clathrate-I Cu3Ba4Ge20
functional: BLYP
longitudinal speed of sound: 3.62 km/s
transverse speed of sound: 1.90 km/s
Debye temperature: 216 K
experiment: Debye temperature 306 K (clathrate, calorimetric, heat capacity)

Heusler SnMnNi2
functional: MS2
remark: in its own antiferromagnetic order
net magnetic moment: 0.0 μB/atom
experiment: saturation moment per atom 1.012 μB (saturation magnetisation)

ZnB12O24H10 (P2_1/c), based on the r²SCAN-rVV10 crystal structure
functional: HISS
calculated least direct gap: 8.92 eV

Ga2Ru (Fddd)
functional: PBEsol
lattice constant a: 4.716 Å
lattice constant b: 8.137 Å
lattice constant c: 8.667 Å
experiment: a = 8.19, c = 8.712 Å (orthorhombic TiSi2 type, ceramic, powder XRD, on the paper's own axes)

hafnium indium carbide MAX phase
functional: r2SCAN+D3
volume: 17 Å³/atom

CuSr2O2Br2 (I4/mmm), at the r2SCAN+U+rVV10 geometry
functional: r2SCAN+U+rVV10 with independent particles and G0W0's gap, where absorption reaches 1 per μm
remark: by direct transitions alone, 0.57 eV above the indirect gap
calculated optical gap: 2.64 eV

Mo3Ni2O8 (P6_3mc)
functional: PBE
formation energy: -1.5 eV/atom

A15 triniobium germanide
functional: MS2
longitudinal speed of sound: 5.63 km/s
transverse speed of sound: 2.75 km/s
Debye temperature: 359 K
experiment: longitudinal speed of sound 5.78 km/s (300 K), transverse speed of sound 2.9 km/s (300 K), Debye temperature 302 K (calorimetric, low-temperature specific heat)

gamma-cuprous iodide (F-43m)
functional: AM05
isotropic shear modulus: 17.5 GPa
isotropic Young's modulus: 46.4 GPa
isotropic Poisson's ratio: 0.329
elastic constant C11: 58.6 GPa
elastic constant C12: 38.4 GPa
elastic constant C13: 38.4 GPa
experiment: C11 45.1 GPa (sphalerite), C12 30.7 GPa (sphalerite)

CsCl-type TlI (Pm-3m)
functional: vdW-DF3-opt2
formation energy: -0.6 eV/atom
experiment: TlI (Cmcm): formation enthalpy -123.8 kJ/mol, or -0.6416 eV/atom (298 K)

rock-salt uranium(II) oxide
functional: r2SCAN+U
calculated band gap: 0.0 eV

zinc-blende copper monochloride
functional: HSE06+D3
elastic constant C33: 61.3 GPa
elastic constant C44: 14.2 GPa
elastic constant C66: 14.2 GPa
experiment: C44 15.35 GPa (sphalerite)

W2BiSmO9 (Pnma)
functional: AM05
lattice constant a: 32.628 Å
lattice constant b: 5.680 Å
lattice constant c: 3.969 Å
experiment: a = 32.38, b = 5.664, c = 3.996 Å (293 K, diffraction, on the paper's own axes)

orthorhombic dibarium silicate (Pnma)
functional: r2SCAN+rVV10
volume: 16 Å³/atom
experiment: volume 15.84 Å³/atom (diffraction)

MnP-type nickel monosilicide (Pnma)
functional: r2SCAN0
bulk modulus: 196 GPa
experiment: bulk modulus 165 GPa (powder, 300 K, synchrotron X-ray diffraction in a diamond anvil cell)

Zr2Ag (I4/mmm)
functional: HSEsol
volume: 21 Å³/atom
experiment: volume 21.08 Å³/atom (diffraction)

α-strontium monoaluminate
functional: B3LYP
calculated least direct gap: 6.28 eV
experiment: band gap 6.5 eV

Rh2S3 (Pbcn)
functional: SCAN
volume: 16 Å³/atom
experiment: volume 15.54 Å³/atom (diffraction)

selenium(IV) chloride (C2/c)
functional: optB88-vdW
lattice constant a: 16.288 Å
lattice constant b: 10.004 Å
lattice constant c: 14.611 Å
cell angle β: 116.75 degrees

Mn3Sm2Sb4S12 (C2/m)
functional: revPBE+D3
remark: D3 may have made this false
volume: 20 Å³/atom
experiment: volume 22.05 Å³/atom (293 K, diffraction)

MgCu2-type Pt2Ce
functional: LAK
formation energy: -1.1 eV/atom

alpha-aluminium oxide
functional: HSE06+D3
calculated band gap: 8.4 eV
experiment: band gap 8.8 eV (α, direct)

magnesite (magnesium carbonate) (R-3c)
functional: MACE-MPA-0 (a learned potential that was trained on PBE), at its own relaxed structure and not DFT's
formation energy: -2.0 eV/atom
experiment: formation enthalpy -1095.8 kJ/mol (magnesite, 298.15 K)

CuBa2TeO6 (C2/m)
functional: optB88-vdW
remark: in its own antiferromagnetic order
net magnetic moment: 0.0 μB/atom

2H-molybdenum(IV) selenide, based on the r²SCAN-rVV10 crystal structure
functional: DD-r2SCANH with spin-orbit coupling
calculated least direct gap: 1.74 eV
experiment: smallest direct gap 1.57 eV (300 K, A exciton transition energy, exciton binding not added)

IrSi3 (P63mc)
functional: r2SCAN+D4
net magnetic moment: 0.0 μB/atom

GaMnFe2 (Fm-3m)
functional: r2SCAN
volume: 13 Å³/atom

rock-salt SrTe (Fm-3m)
functional: r2SCAN+rVV10
volume: 37 Å³/atom

Ce3Pd3Bi4 (I-43d)
functional: optB88-vdW
formation energy: -0.8 eV/atom

pyrite-type RhSe2 (Pa-3)
functional: r2SCAN
lattice constant a: 6.049 Å
experiment: a = 5.982 Å (diffraction)

layered VLiO2 (R-3m)
functional: RPBE
lattice constant a: 2.904 Å
lattice constant c: 15.063 Å
experiment: a = 2.841, c = 14.75 Å (layered)

yttrium trichloride (C2/m)
functional: r2SCAN
formation energy: -2.6 eV/atom
experiment: formation enthalpy -1000 kJ/mol (single crystal, 298 K)